First-principles data

PET-OMAD-S (machine-learned potential) gives Ta4WTiC6 in P3m1 a c$_{44}$ of 202.1 GPa.
DFT-PBEsol gives face-centered cubic palladium a c$_{44}$ of 77.61 GPa, an isotropic Poisson ratio (VRH) of 0.382, an isotropic aggregate V$_{P}$ of 4.782 km/s, a polycrystalline shear wave velocity of 2.091 km/s and a Debye temperature from elastic constants of 287.8 K. Measurements on it find a C44 of 72 GPa (cubic, single crystal, 298 K, adiabatic), a Poisson's ratio of 0.39 (fcc, 298 K, annealed), a longitudinal speed of sound of 4540 m/s, or 4.54 km/s (fcc, 293 K), a transverse speed of sound of 1932 m/s, or 1.932 km/s (polycrystal, 293 K) and a Debye temperature of 275 K.
MACE-MPA-0 (machine-learned potential) gives Ba4AlGa3Si4H4 in P3m1 a c$_{44}$ of 38.21 GPa, an isotropic Poisson ratio (VRH) of 0.226, an isotropic aggregate V$_{P}$ of 4.567 km/s, a polycrystalline shear wave velocity of 2.717 km/s and a Debye temperature from elastic constants of 325.2 K.
MACE-MPA-0 (machine-learned potential) gives Hf$_{4}$TaC$_{5}$ in I4/mmm, No. 139 a c$_{44}$ of 208.8 GPa, an isotropic Poisson ratio (VRH) of 0.211, an isotropic aggregate V$_{P}$ of 6.797 km/s, a polycrystalline shear wave velocity of 4.115 km/s and a Debye temperature from elastic constants of 587.8 K.
GFN1-xTB (tight binding) gives Ga6N5P in P3m1 a c$_{44}$ of 33.28 GPa, an isotropic Poisson ratio (VRH) of 0.288, a Vickers hardness (empirical model) of 6.329 GPa, an isotropic aggregate V$_{P}$ of 5.365 km/s, a polycrystalline shear wave velocity of 2.925 km/s and a Debye temperature from elastic constants of 396.8 K.
DFT (r2SCAN) predicts that fcc silver has a c$_{44}$ of 45.84 GPa, an isotropic Poisson ratio (VRH) of 0.369, an isotropic aggregate V$_{P}$ of 3.737 km/s, a polycrystalline shear wave velocity of 1.702 km/s and a Debye temperature from elastic constants of 220.8 K. Experimentally, it has a C44 of 46.12 GPa (fcc, single crystal, 300 K), a Poisson's ratio of 0.367 (293 K, isotropic aggregate), a longitudinal speed of sound of 3650 m/s (298 K), a transverse speed of sound of 1.59 km/s (polycrystal, 293 K) and a Debye temperature of 227 K (from the heat capacity).
SevenNet-0+D3(BJ) (machine-learned potential) predicts that Cu$_{2}$GaInO$_{4}$ in P-3m1, No. 164 has a c$_{44}$ of 10.85 GPa.
SevenNet-l3i5 (machine-learned potential) predicts that Gd$_{2}$MnFeSi$_{2}$ in P-4m2, No. 115 has a c$_{44}$ of 43.39 GPa.